Simulation summary

compound	symmetry	system	theory	calculated E_g^dir [eV]	expt.
(100) orthorhombic perovskite MgGeO3 surface	-	film thickness 10.3 Å	HSE06@PBE	3.773	bulk MgGeO3 (Pbca): optical gap = 5.68 eV (polycrystal, 295 K, diffuse reflectance)
CuSbPCl	P3m1	-	HSEsol	1.397	-